1. tetragonal PtNi2CuRu4 in P4mm: vdW-DF-cx (remark: doubtful: it includes the strain energy of another functional's geometry) ΔHf 0.22 eV per atom
2. orthorhombic Rh3PtAl4 in Pmmm: DFT-PBEsol V/N 13.4 Å^3/atom
3. orthorhombic NaInTe in Cmcm: DFT-HSE06 calculated band gap 0.47 eV
4. rhombohedral PbBi2S4 in R-3m: DFT-r2SCAN calculated Eg (direct) 1.092 eV
5. orthorhombic BaGa4O7 in Pmn21: DFT-PBEsol direction-averaged hole mass mh (harmonic mean) 2.528 m₀
6. rhombohedral CaS2C2O6H6 in R-3: PBEsol+D3(BJ) (remark: doubtful: it includes the strain energy of another functional's geometry) ΔHf -1.12 eV per atom
7. orthorhombic CrCo4Ga3 in Pmmm: DFT-r2SCAN (remark: doubtful) ΔHf -0.14 eV per atom
8. L12 Fe3Al in Pm-3m: RPA@PBEsol (remark: doubtful: it includes the strain energy of another functional's geometry) ΔHf -0.18 eV per atom; vs lab value: Fe3Al (Fm-3m): formation enthalpy = -78 kJ/mol (assessed experimental data)
9. orthorhombic ScZr2Au3Al3 in Amm2, on the lattice of ScZr2Cu3Al3: DFT-r2SCAN density of states N(E) averaged over approximately EF ± 0.2 eV 0.336 states/eV per atom
10. trigonal H8TiN2F6 in P-3m1, at 1 GPa: r2SCAN+D3(BJ) strong-absorption edge at α = 10 × 10⁴ cm⁻¹ 5.598 eV, reflectivity at 589 nm 5.483 %, refractive index n (λ = 589 nm) 1.611, optical constant k at λ = 589 nm 0.000, refractive index n (λ = 193 nm) 1.438, optical constant k at λ = 193 nm 1.171
11. orthorhombic VAu2 in Cmcm, +2.4% biaxial strain in the (010) plane: DFT-PBEsol density of states N(E) averaged over approximately EF ± 0.4 eV 0.945 states/eV per atom, largest atomic spin magnetic moment 1.945 Bohr magnetons, strain energy 18.49 meV per atom, mean biaxial stress (tension positive) 7.154 GPa
12. NpN in P63mc: DFT (LDA) energy relative to the rock-salt phase 456.3 meV per atom, Hill-averaged Poisson ratio 0.443, longitudinal acoustic velocity (polycrystalline average) 3.768 km/s, transverse elastic wave velocity in the polycrystal 1.206 km/s, Debye temperature from elastic constants 158.5 K
13. hexagonal HfPt6Ge6 in P6/mmm, on the lattice of HfCo6Ge6: MS0 (remark: doubtful) density of states N(E) averaged over approximately EF ± 0.4 eV 0.395 states/eV per atom
14. orthorhombic HfPb in Cmcm: DFT-HSE06 density of states N(E) averaged over approximately EF ± 0.4 eV 0.360 states/eV per atom, highest Gamma-point phonon wavenumber of the calculated cell 155.8 cm⁻¹
15. cubic TiMnCoSn in F-43m: PET-OMat-S (machine-learned potential) longitudinal acoustic velocity (polycrystalline average) 5.920 km/s, transverse elastic wave velocity in the polycrystal 3.431 km/s, Debye temperature from elastic constants 470.4 K
16. MgAgAs-type ErNiSb: DFT-PBEsol a-axis length 6.251 Å, mass density 9.454 g cm⁻³, ⟨dNN⟩ 2.707 Å, minimum distance from Er to its nearest neighbors 2.707 Å, maximum first-shell Er–neighbour separation r_max 2.707 Å; vs lab value: a = 6.267 Å (polycrystal, powder X-ray diffraction)
17. tetragonal SrTaO3 in I4/mcm, +1.5% uniaxial strain along [110]: DFT-PBEsol V/N 13.1 Å^3/atom
18. trigonal La3YLu2O9 in P3m1, -3% biaxial strain in the (10-10) plane, other dimensions held: DFT-PBEsol (remark: doubtful) direction-averaged hole mass mh (harmonic mean) 3.192 m₀
19. cubic SnO2 in Fm-3m, on the lattice of PbO2: rev-vdW-DF2 density of states N(E) averaged over approximately EF ± 0.2 eV 0.366 states/eV per atom, Fermi-surface average of vF 1.631 10⁵ m/s
20. orthorhombic Ti2TaNi in Ama2: DFT-r2SCAN density of states N(E) averaged over approximately EF ± 0.2 eV 0.844 states/eV per atom
21. AlGa3S4Cl4 in Cm: PET-OMAD-S+D3(BJ) (machine-learned potential) ΔHf -1.08 eV per atom
22. trigonal In4NP2As in P3m1: MACE-MPA-0 (machine-learned potential) V/N 24.4 Å^3/atom
23. orthorhombic Sc5As4Se in Immm: DFT-PBEsol ΔHf -1.50 eV per atom
24. monoclinic Ta8Nb2Ni in C2/m: DFT-r2SCAN mass density 14.69 g cm⁻³, ⟨dNN⟩ 2.794 Å, a-axis length 16.50 Å, lattice parameter b 3.304 Å, c 7.259 Å, interaxial angle β in the conventional cell 104.9 deg